Calculated properties

SrGa2B2O7 (R32) by HSE06 => length of lattice vector a 4.939 Å, cell parameter along the c axis 25.02 Å, mass per unit volume 3.398 g/cc, average nearest-neighbor distance ⟨d_NN⟩ 1.561 Å
ScTiCo2 (Cmmm) by r²SCAN (remark: doubtful) => length of lattice vector a 4.304 Å, lattice parameter b 4.306 Å, cell parameter along the c axis 6.211 Å, mass per unit volume 6.079 g/cc, average nearest-neighbor distance ⟨d_NN⟩ 2.614 Å, average bond length from Ti to its 8 closest atoms 2.573 Å
Ag2Se (P2_12_12_1) by r²SCAN => length of lattice vector a 4.456 Å, lattice parameter b 7.063 Å, cell parameter along the c axis 7.668 Å, mass per unit volume 8.112 g/cc, average nearest-neighbor distance ⟨d_NN⟩ 2.657 Å, min. NN distance for Ag 2.648 Å; vs lab value: a = 4.336, b = 7.07, c = 7.774 Å (290 K, diffraction, on the paper's own axes), density = 8 g/cm³
3R graphite (C), -3.6% biaxial strain parallel to (0001) by r2SCAN+rVV10 => length of lattice vector a 2.369 Å, cell parameter along the c axis 9.904 Å, mass per unit volume 2.486 g/cc, average nearest-neighbor distance ⟨d_NN⟩ 1.368 Å, minimum first-shell distance around C 1.368 Å, distance from C to its farthest first-shell neighbor 1.368 Å; vs lab value: unstrained C (graphite β, rhombohedral, R-3m): a = 2.461, c = 10.061 Å (hexagonal axes); unstrained C (hexagonal diamond (lonsdaleite, 2H), P63/mmc): density = 3.52 g/cm³ (theoretical density from lattice constants)
Al4PAs2Sb (R3m), +2% [0001] uniaxial strain by r²SCAN => length of lattice vector a 4.048 Å, cell parameter along the c axis 40.74 Å, mass per unit volume 3.537 g/cc, average nearest-neighbor distance ⟨d_NN⟩ 2.470 Å, minimum first-shell distance around P 2.400 Å, distance from P to its farthest first-shell neighbor 2.452 Å
Ca2SnTe3 (Immm) by r²SCAN => length of lattice vector a 4.519 Å, lattice parameter b 6.385 Å, cell parameter along the c axis 13.62 Å, mass per unit volume 4.917 g/cc, average nearest-neighbor distance ⟨d_NN⟩ 3.193 Å, minimum first-shell distance around Sn 3.192 Å
AlB4N5 (I-4m2), +1% uniaxial strain along [110] by r²SCAN => length of lattice vector a 2.656 Å, cell parameter along the c axis 19.13 Å, mass per unit volume 3.452 g/cc, average nearest-neighbor distance ⟨d_NN⟩ 1.617 Å, minimum first-shell distance around N 1.593 Å, distance from N to its farthest first-shell neighbor 1.602 Å
Ga2GeSe (I-42d), at a pressure of 6 GPa by HSE06 => length of lattice vector a 5.589 Å, cell parameter along the c axis 11.30 Å, mass per unit volume 5.475 g/cc, average nearest-neighbor distance ⟨d_NN⟩ 2.401 Å, minimum first-shell distance around Se 2.489 Å, distance from Se to its farthest first-shell neighbor 2.489 Å
VCu3 (Pm-3m) by r²SCAN => length of lattice vector a 3.693 Å, mass per unit volume 7.966 g/cc, average nearest-neighbor distance ⟨d_NN⟩ 2.611 Å
SrPtGaSn2 (Fmm2) by r²SCAN => length of lattice vector a 6.649 Å, lattice parameter b 6.662 Å, cell parameter along the c axis 10.92 Å, mass per unit volume 8.101 g/cc, average nearest-neighbor distance ⟨d_NN⟩ 2.738 Å, average bond length from Sr to its 17 closest atoms 3.602 Å
Hf2CSe MAX phase by r²SCAN => length of lattice vector a 3.435 Å, cell parameter along the c axis 12.41 Å, mass per unit volume 11.73 g/cc, average nearest-neighbor distance ⟨d_NN⟩ 2.420 Å; vs lab value: a = 3.42 Å (powder, 303 K, X-ray diffraction)
Zn2SiO4-III (Pnma) by r²SCAN => length of lattice vector a 10.28 Å, lattice parameter b 6.657 Å, cell parameter along the c axis 5.064 Å, mass per unit volume 4.272 g/cc, average nearest-neighbor distance ⟨d_NN⟩ 1.723 Å, minimum first-shell distance around O 1.628 Å; vs lab value: a = 10.29, b = 6.671, c = 5.069 Å (synchrotron powder XRD, on the paper's own axes); Zn2SiO4 (willemite, R-3): density = 3.9 g/cm³